Relaxed structures from a DFT study of Sc on Si's site in Si3N4 (P63/m)

They can include metastable forms and reference structures, such as a clean host or a free molecule. Learned potentials proposed many of the starting structures, and made any amorphous part.

A periodic cell (N48ScSi35, charge +1, net moment 2 μB), relaxed in HSE06 with forces of up to 0.17 eV/Å left:
84
Lattice="3.8028 -6.5866 5.8122 -7.6055 0 5.8122 -3.8028 -6.5866 -5.8122" pbc="T T T"
N -2.79 -8.765 -2.176
N -2.419 -4.595 -2.185
N -6.276 -6.439 -2.121
Si -4.05 -3.962 -2.129
N -1.165 -11.074 -0.965
N -1.385 -1.955 -0.75
Si -3.584 -9.303 -0.727
N -5.158 -8.57 -0.71
N -8.985 -6.816 -0.735
N -1.459 -6.759 -0.738
Si -6.193 -5.458 -0.708
Si -1.597 -5.038 -0.739
N -4.791 -4.446 -0.655
Sc -0.349 -10.526 0.729
N -7.591 -8.784 0.743
N -2.735 -8.82 0.734
N 0.043 -8.508 0.725
Si -5.998 -8.128 0.736
Si -8.972 -7.748 0.723
Si -1.463 -7.64 0.734
N -6.18 -6.399 0.748
N -2.382 -4.575 0.728
Si -3.98 -3.906 0.746
N -3.789 -2.195 0.697
Si -2.201 -1.503 0.724
N 0.013 -4.371 2.144
Si -2.5 -12.072 2.24
Si -5.424 -11.666 2.179
N -3.848 -10.999 2.208
Si -3.585 -9.304 2.195
N -5.167 -8.571 2.19
N -8.98 -6.83 2.205
N -1.475 -6.758 2.196
Si -6.131 -5.478 2.184
Si 1.399 -5.392 2.175
Si -9.228 -5.129 2.19
Si -1.574 -5.03 2.19
N -7.571 -4.393 2.226
N -4.788 -4.419 2.184
Si 0.213 -2.656 2.174
N -1.369 -1.958 2.179
N -1.166 -11.085 2.419
N -0.023 -8.818 3.537
N -6.225 -11.215 3.643
Si -7.828 -10.539 3.592
N -2.788 -8.769 3.638
Si -5.992 -8.119 3.643
Si 1.567 -8.116 3.605
Si -1.398 -7.742 3.623
N -6.176 -6.388 3.637
N 1.297 -6.424 3.567
N -2.415 -4.601 3.635
Si -3.987 -3.903 3.624
N -6.57 -2.156 3.625
N -3.789 -2.209 3.609
Si -2.202 -1.546 3.65
Si -5.146 -1.153 3.623
N -7.594 -8.797 3.747
Si -8.995 -7.763 3.656
Si 1.305 -5.476 5.029
N -7.592 -4.368 4.96
Si -5.368 -11.685 5.091
Si -3.57 -9.261 5.092
N -5.144 -8.533 5.093
N -1.41 -6.806 5.077
Si -6.181 -5.394 5.056
Si -1.611 -5.078 5.089
N -4.811 -4.369 5.052
N -0.041 -4.41 5.093
Si -7.395 -2.627 5.068
N -3.763 -10.982 5.156
N -6.098 -11.269 6.549
N -2.763 -8.766 6.542
Si -5.914 -7.978 6.526
Si -1.358 -7.738 6.532
N 1.391 -6.374 6.537
N -6.106 -6.283 6.513
N -2.449 -4.644 6.533
Si -4.005 -3.909 6.51
N -6.591 -2.162 6.527
N -4.812 -4.38 7.941
Si -3.571 -9.186 7.992
N -5.157 -8.525 7.977
N -1.4 -6.8 7.982

A periodic cell (N48ScSi35, charge +1), relaxed in DD-RSH-CAM:
84
Lattice="3.8028 -6.5866 5.8122 -7.6055 0 5.8122 -3.8028 -6.5866 -5.8122" pbc="T T T"
N -2.804 -8.748 -2.171
N -2.399 -4.604 -2.183
Si -1.414 -7.737 -2.147
N -6.279 -6.438 -2.131
Si -4.027 -4.007 -2.138
N -1.175 -11.063 -0.963
N -1.389 -1.956 -0.759
Si -3.603 -9.298 -0.73
N -5.176 -8.569 -0.707
N -8.97 -6.827 -0.738
N -1.451 -6.751 -0.721
Si -6.207 -5.452 -0.714
Si -1.576 -5.014 -0.726
N -4.792 -4.437 -0.669
Sc -0.308 -10.574 0.731
N -2.754 -8.809 0.734
N 0.043 -8.52 0.738
Si -6.006 -8.1 0.742
Si -8.976 -7.741 0.73
Si -1.495 -7.632 0.734
N -6.182 -6.384 0.747
N -2.394 -4.581 0.735
Si -3.988 -3.917 0.743
N -3.792 -2.198 0.656
Si -2.206 -1.499 0.712
N -7.592 -8.784 0.774
Si -2.504 -12.07 2.237
N -3.855 -10.999 2.17
Si -3.604 -9.304 2.193
N -5.184 -8.562 2.202
N -8.962 -6.829 2.214
N -1.468 -6.75 2.187
Si -6.19 -5.43 2.186
Si 1.393 -5.383 2.177
Si -9.133 -5.095 2.184
Si -1.577 -5.016 2.191
N -7.557 -4.394 2.216
N -4.795 -4.412 2.179
N 0.012 -4.36 2.185
Si -7.359 -2.691 2.181
Si 0.203 -2.643 2.175
N -1.385 -1.958 2.174
N -1.164 -11.094 2.417
N -0.015 -8.817 3.443
N -6.225 -11.23 3.636
Si -7.82 -10.564 3.601
N -2.797 -8.765 3.628
Si 1.607 -8.102 3.586
Si -1.425 -7.735 3.608
N -6.177 -6.369 3.649
N 1.311 -6.419 3.567
N -2.424 -4.611 3.635
Si -4.001 -3.913 3.62
N -6.578 -2.166 3.629
N -3.793 -2.218 3.606
Si -2.216 -1.54 3.648
Si -5.162 -1.17 3.625
Si -5.974 -8.077 3.663
N -7.598 -8.79 3.833
Si 1.302 -5.473 5.027
Si -5.34 -11.692 5.084
N -3.761 -10.984 5.054
Si -3.565 -9.284 5.092
N -5.138 -8.532 5.1
N -1.405 -6.817 5.064
Si -6.201 -5.373 5.069
Si -1.616 -5.086 5.084
N -7.593 -4.361 5.091
N -4.811 -4.367 5.061
N -0.048 -4.41 5.086
Si -7.392 -2.644 5.077
N -6.071 -11.296 6.543
N -2.764 -8.781 6.537
Si -5.87 -7.964 6.537
Si -1.377 -7.754 6.525
N 1.393 -6.371 6.531
N -6.103 -6.285 6.524
N -2.451 -4.654 6.527
Si -4.002 -3.908 6.512
N -6.599 -2.142 6.536
N -4.81 -4.374 7.949
N -5.136 -8.536 7.972
N -1.396 -6.816 7.977
Si -1.623 -5.096 7.983

A periodic cell (N48ScSi35, charge +1, net moment 2 μB), relaxed in DD-RSH-CAM:
84
Lattice="3.8028 -6.5866 5.8122 -7.6055 0 5.8122 -3.8028 -6.5866 -5.8122" pbc="T T T"
N -2.79 -8.76 -2.177
N -2.428 -4.618 -2.189
N -6.225 -6.43 -2.136
Si -3.999 -3.932 -2.049
N -1.161 -11.056 -0.97
N -1.39 -1.957 -0.75
Si -3.582 -9.303 -0.735
N -5.153 -8.563 -0.707
N -8.971 -6.822 -0.745
N -1.464 -6.762 -0.734
Si -6.207 -5.443 -0.697
Si -1.582 -5.036 -0.725
N -4.796 -4.431 -0.635
Sc -0.307 -10.527 0.695
N -7.589 -8.78 0.739
N -2.716 -8.844 0.739
N 0.058 -8.505 0.71
Si -6.008 -8.103 0.732
Si -8.973 -7.741 0.725
Si -1.46 -7.635 0.728
N -6.186 -6.384 0.748
N -2.398 -4.588 0.738
N -3.788 -2.193 0.698
Si -2.199 -1.513 0.722
Si -3.987 -3.909 0.779
Si -2.596 -12.101 2.235
N -3.866 -10.98 2.169
Si -3.613 -9.277 2.187
N -5.174 -8.545 2.187
N -8.976 -6.822 2.201
N -1.469 -6.765 2.194
Si -6.202 -5.432 2.192
Si 1.403 -5.391 2.172
Si -9.145 -5.097 2.174
Si -1.575 -5.029 2.194
N -7.571 -4.393 2.211
N -4.802 -4.415 2.198
N 0.014 -4.373 2.184
Si -7.374 -2.686 2.18
Si 0.219 -2.658 2.172
N -1.37 -1.965 2.177
N -1.19 -11.083 2.468
N -0.022 -8.82 3.524
N -6.233 -11.222 3.631
Si -7.824 -10.521 3.578
N -2.771 -8.801 3.623
Si -6 -8.091 3.648
Si 1.588 -8.115 3.595
Si -8.994 -7.752 3.648
Si -1.401 -7.745 3.619
N -6.188 -6.373 3.646
N 1.314 -6.424 3.57
N -2.42 -4.607 3.638
Si -3.998 -3.908 3.629
N -6.581 -2.163 3.625
N -3.786 -2.209 3.612
Si -2.199 -1.558 3.648
Si -5.163 -1.172 3.624
N -7.594 -8.789 3.749
Si 1.315 -5.468 5.017
Si -5.356 -11.691 5.076
N -3.77 -10.989 5.053
Si -3.574 -9.285 5.088
N -5.137 -8.531 5.083
N -1.409 -6.816 5.073
Si -6.205 -5.38 5.066
Si -1.615 -5.087 5.085
N -7.604 -4.367 5.083
N -4.818 -4.365 5.057
N -0.04 -4.416 5.092
Si -7.394 -2.649 5.076
N -6.101 -11.295 6.537
N -2.772 -8.776 6.537
Si -5.88 -7.97 6.525
Si -1.376 -7.757 6.529
N 1.424 -6.361 6.543
N -6.095 -6.285 6.52
N -2.453 -4.648 6.525
Si -4.01 -3.901 6.505
N -6.592 -2.15 6.53
N -4.811 -4.374 7.938
N -5.154 -8.541 7.974
N -1.375 -6.803 7.979
Si -1.643 -5.088 7.982

A periodic cell (N48ScSi35, charge -1), relaxed in DD-RSH-CAM with forces of up to 0.23 eV/Å left:
84
Lattice="3.8028 -6.5866 5.8122 -7.6055 0 5.8122 -3.8028 -6.5866 -5.8122" pbc="T T T"
N -2.792 -8.752 -2.178
N -2.406 -4.594 -2.186
N -6.27 -6.435 -2.13
Si -4.03 -3.952 -2.113
N -1.161 -11.042 -0.975
Si -3.576 -9.29 -0.727
N -5.159 -8.561 -0.712
N -8.99 -6.816 -0.743
N -1.461 -6.763 -0.737
Si -6.205 -5.441 -0.712
Si -1.584 -5.043 -0.734
N -1.378 -1.952 -0.739
N -4.785 -4.451 -0.646
Sc -0.318 -10.485 0.729
N -7.592 -8.78 0.712
N -2.73 -8.816 0.729
N 0.04 -8.544 0.736
Si -6.003 -8.106 0.734
Si -8.973 -7.735 0.727
Si -1.378 -7.679 0.73
N -6.193 -6.386 0.746
N -2.39 -4.585 0.738
N -3.791 -2.193 0.732
Si -2.204 -1.499 0.723
Si -3.985 -3.913 0.759
Si -2.48 -12.049 2.243
Si -5.421 -11.668 2.176
N -3.845 -10.994 2.168
Si -3.582 -9.288 2.185
N -5.164 -8.554 2.182
N -8.985 -6.814 2.198
N -1.474 -6.765 2.197
Si -6.203 -5.433 2.19
Si 1.403 -5.41 2.168
Si -9.157 -5.083 2.174
Si -1.575 -5.048 2.193
N -7.566 -4.393 2.215
N -4.794 -4.425 2.191
N 0.015 -4.376 2.186
Si -7.39 -2.68 2.181
Si 0.216 -2.66 2.178
N -1.371 -1.956 2.182
N -1.157 -11.058 2.429
N -6.231 -11.217 3.63
Si -7.829 -10.514 3.574
N -7.595 -8.792 3.635
N -2.792 -8.759 3.634
N -0.019 -8.815 3.647
Si -6.006 -8.109 3.642
Si 1.567 -8.134 3.605
Si -8.981 -7.75 3.646
Si -1.385 -7.752 3.624
N -6.183 -6.379 3.641
N 1.319 -6.429 3.573
N -2.418 -4.602 3.639
Si -3.999 -3.912 3.625
N -6.58 -2.171 3.63
N -3.795 -2.213 3.614
Si -2.21 -1.542 3.649
Si -5.168 -1.167 3.626
Si 1.327 -5.462 5.017
Si -5.357 -11.675 5.084
N -3.766 -10.982 5.052
Si -3.589 -9.27 5.082
N -5.157 -8.54 5.088
N -1.417 -6.806 5.084
Si -6.205 -5.402 5.075
Si -1.609 -5.082 5.088
N -7.595 -4.375 5.09
N -4.815 -4.38 5.054
N -0.037 -4.408 5.087
Si -7.395 -2.657 5.08
N -6.093 -11.274 6.535
N -2.778 -8.776 6.538
Si -5.987 -8.03 6.534
Si -1.38 -7.756 6.534
N 1.413 -6.359 6.536
N -6.1 -6.306 6.521
N -2.445 -4.639 6.53
Si -4.008 -3.905 6.502
N -6.588 -2.156 6.535
N -4.81 -4.389 7.927
N -5.158 -8.543 7.981
N -1.41 -6.806 7.982

A periodic cell (N48ScSi35, charge -2, net moment 1 μB), relaxed in DD-RSH-CAM:
84
Lattice="3.8028 -6.5866 5.8122 -7.6055 0 5.8122 -3.8028 -6.5866 -5.8122" pbc="T T T"
N -2.792 -8.741 -2.179
N -6.284 -6.424 -2.169
N -2.381 -4.584 -2.165
Si -3.997 -3.945 -2.07
N -1.133 -11.046 -1.076
Si -3.577 -9.289 -0.725
N -5.157 -8.547 -0.72
N -9.002 -6.81 -0.746
N -1.455 -6.76 -0.74
Si -6.215 -5.444 -0.746
Si -1.567 -5.043 -0.726
N -1.378 -1.989 -0.736
N -4.785 -4.47 -0.624
Sc -0.487 -10.492 0.728
N -7.59 -8.773 0.699
N -2.728 -8.799 0.726
N 0.032 -8.534 0.736
Si -6.002 -8.095 0.725
Si -8.976 -7.728 0.723
Si -1.373 -7.671 0.732
N -6.208 -6.38 0.737
N -2.384 -4.593 0.748
N -3.811 -2.234 0.744
Si -2.22 -1.56 0.725
Si -3.992 -3.945 0.773
Si -2.432 -12.003 2.145
Si -5.401 -11.669 2.168
N -3.842 -10.986 2.163
Si -3.579 -9.291 2.176
N -5.157 -8.539 2.174
N -8.992 -6.804 2.192
N -1.472 -6.766 2.207
Si -6.223 -5.433 2.187
Si 1.424 -5.415 2.198
Si -9.189 -5.068 2.16
Si -1.562 -5.05 2.201
N -7.583 -4.388 2.209
N -4.801 -4.444 2.202
N 0.028 -4.382 2.189
Si -7.4 -2.676 2.182
Si 0.22 -2.668 2.183
N -1.376 -1.993 2.185
N -1.118 -11.081 2.526
Si -7.795 -10.501 3.531
N -6.208 -11.206 3.611
N -7.587 -8.774 3.606
N -2.795 -8.757 3.632
Si -6.001 -8.101 3.636
Si 1.569 -8.109 3.622
Si -1.381 -7.756 3.632
Si -8.978 -7.743 3.64
N -6.186 -6.375 3.644
N 1.331 -6.413 3.609
N -2.418 -4.609 3.639
Si -3.996 -3.915 3.622
N -6.579 -2.175 3.631
N -3.795 -2.215 3.613
Si -2.213 -1.519 3.638
Si -5.166 -1.163 3.625
N -0.009 -8.805 3.676
N -4.807 -4.383 5.049
Si -5.382 -11.66 5.094
N -3.778 -10.978 5.058
Si -3.595 -9.27 5.081
N -5.16 -8.534 5.086
N -1.427 -6.812 5.09
Si -6.193 -5.409 5.088
Si 1.374 -5.411 5.109
Si -1.597 -5.085 5.086
N -7.578 -4.38 5.102
N -0.042 -4.399 5.077
Si -7.39 -2.663 5.083
N -6.142 -11.267 6.532
N -2.785 -8.777 6.539
Si -5.998 -8.041 6.54
Si -1.378 -7.766 6.536
N 1.385 -6.449 6.532
N -6.087 -6.31 6.534
N -2.437 -4.635 6.523
Si -3.997 -3.9 6.488
N -6.586 -2.156 6.538
N -4.8 -4.379 7.898
N -5.163 -8.537 7.992
N -1.421 -6.812 7.979

A periodic cell (N48ScSi35, charge -3), relaxed in DD-RSH-CAM with forces of up to 0.12 eV/Å left:
84
Lattice="3.8028 -6.5866 5.8122 -7.6055 0 5.8122 -3.8028 -6.5866 -5.8122" pbc="T T T"
N -2.8 -8.735 -2.182
N -6.276 -6.411 -2.218
N -2.37 -4.598 -2.157
Si -3.98 -3.941 -2.053
N -1.113 -11.014 -1.1
Si -6.218 -5.463 -0.799
Si -3.596 -9.287 -0.728
N -5.17 -8.537 -0.73
N -9.007 -6.819 -0.747
N -1.445 -6.773 -0.74
Si -1.559 -5.059 -0.722
N -1.382 -2.03 -0.727
N -4.777 -4.513 -0.626
Sc -0.491 -10.522 0.726
N -7.592 -8.781 0.691
N -2.75 -8.777 0.723
N 0.026 -8.553 0.735
Si -6.007 -8.09 0.715
Si -8.977 -7.737 0.721
Si -1.374 -7.685 0.735
N -6.228 -6.38 0.723
Si -2.265 -1.65 0.727
N -2.382 -4.627 0.752
Si -4.007 -4.014 0.78
N -3.846 -2.325 0.754
Si -2.383 -11.918 1.925
Si -5.389 -11.68 2.164
N -3.856 -10.973 2.166
Si -3.59 -9.29 2.174
N -5.163 -8.525 2.171
N -8.993 -6.809 2.189
N -1.461 -6.779 2.211
Si -6.237 -5.45 2.183
Si 1.44 -5.428 2.246
Si -9.191 -5.074 2.161
Si -1.55 -5.064 2.208
N -4.804 -4.49 2.216
N -7.588 -4.394 2.212
N 0.036 -4.395 2.191
Si -7.408 -2.678 2.183
Si 0.215 -2.683 2.186
N -1.386 -2.036 2.183
N -1.093 -11.059 2.548
Si -7.779 -10.497 3.514
N -6.201 -11.213 3.604
N -7.582 -8.769 3.587
N -2.8 -8.756 3.632
Si -6.002 -8.1 3.636
Si 1.575 -8.074 3.646
Si -8.979 -7.752 3.637
Si -1.377 -7.765 3.64
N -2.422 -4.629 3.638
Si -3.993 -3.927 3.621
N -6.582 -2.186 3.636
N -3.798 -2.225 3.608
Si -2.22 -1.49 3.618
Si -5.166 -1.172 3.621
N 0.002 -8.799 3.703
N -6.199 -6.38 3.653
N 1.368 -6.394 3.654
N -4.805 -4.395 5.048
Si -5.378 -11.666 5.088
N -3.779 -10.983 5.055
Si -3.595 -9.275 5.083
N -5.165 -8.538 5.089
N -1.446 -6.825 5.093
Si -6.189 -5.422 5.104
Si -1.587 -5.095 5.085
N -7.572 -4.394 5.111
N -0.056 -4.387 5.066
Si -7.394 -2.678 5.087
Si 1.421 -5.326 5.322
N -6.14 -11.282 6.529
N -2.79 -8.784 6.542
Si -1.356 -7.784 6.537
N 1.196 -6.609 6.528
N -2.438 -4.648 6.52
Si -3.991 -3.91 6.482
N -6.587 -2.165 6.54
Si -6.006 -8.047 6.552
N -6.085 -6.317 6.554
N -4.794 -4.378 7.888
N -5.171 -8.545 8.002
N -1.442 -6.828 7.98

A periodic cell (N48ScSi35, net moment 1 μB), relaxed in DD-RSH-CAM with forces of up to 0.26 eV/Å left:
84
Lattice="3.8028 -6.5866 5.8122 -7.6055 0 5.8122 -3.8028 -6.5866 -5.8122" pbc="T T T"
N -2.796 -8.753 -2.176
N -2.406 -4.601 -2.186
N -6.271 -6.44 -2.129
Si -4.031 -3.97 -2.126
N -1.167 -11.059 -0.967
Si -3.59 -9.296 -0.732
N -5.165 -8.566 -0.709
N -8.984 -6.822 -0.74
N -1.454 -6.758 -0.737
Si -6.205 -5.447 -0.713
Si -1.581 -5.027 -0.732
N -4.789 -4.445 -0.658
N -1.386 -1.958 -0.745
Sc -0.315 -10.558 0.73
N -7.591 -8.782 0.739
N -2.74 -8.816 0.731
N 0.047 -8.502 0.728
Si -6.006 -8.105 0.737
Si -8.974 -7.74 0.728
Si -1.469 -7.631 0.73
N -6.186 -6.386 0.746
N -2.394 -4.588 0.736
N -3.794 -2.197 0.702
Si -2.208 -1.504 0.721
Si -3.989 -3.915 0.753
Si -2.494 -12.064 2.242
Si -5.425 -11.675 2.175
N -3.85 -10.999 2.168
Si -3.594 -9.299 2.192
N -5.172 -8.559 2.189
N -8.974 -6.822 2.204
N -1.464 -6.762 2.198
Si -6.197 -5.433 2.186
Si 1.402 -5.392 2.179
Si -9.146 -5.091 2.18
Si -1.576 -5.031 2.192
N -7.563 -4.393 2.216
N -4.795 -4.421 2.187
N 0.013 -4.37 2.186
Si -7.376 -2.686 2.182
Si 0.211 -2.653 2.176
N -1.377 -1.962 2.179
N -1.163 -11.076 2.421
N -0.018 -8.82 3.531
N -6.23 -11.222 3.634
Si -7.826 -10.531 3.588
N -2.795 -8.761 3.632
Si -5.998 -8.096 3.646
Si 1.576 -8.125 3.604
Si -8.994 -7.752 3.648
Si -1.396 -7.753 3.623
N -6.18 -6.375 3.644
N 1.316 -6.427 3.571
N -2.422 -4.611 3.637
Si -3.999 -3.912 3.623
N -6.583 -2.168 3.63
N -3.794 -2.216 3.612
Si -2.212 -1.544 3.649
Si -5.166 -1.169 3.626
N -7.595 -8.794 3.75
Si 1.313 -5.473 5.023
Si -5.348 -11.685 5.081
N -3.764 -10.983 5.054
Si -3.575 -9.279 5.086
N -5.148 -8.535 5.089
N -1.411 -6.813 5.077
Si -6.202 -5.385 5.068
Si -1.614 -5.086 5.087
N -7.595 -4.37 5.091
N -4.813 -4.372 5.058
N -0.042 -4.411 5.088
Si -7.396 -2.651 5.08
N -6.079 -11.28 6.538
N -2.775 -8.775 6.538
Si -5.89 -7.977 6.534
Si -1.377 -7.756 6.533
N 1.403 -6.367 6.535
N -6.099 -6.287 6.524
N -2.449 -4.649 6.53
Si -4.005 -3.904 6.507
N -6.593 -2.151 6.535
N -4.81 -4.377 7.939
N -5.153 -8.539 7.981
N -1.406 -6.81 7.981
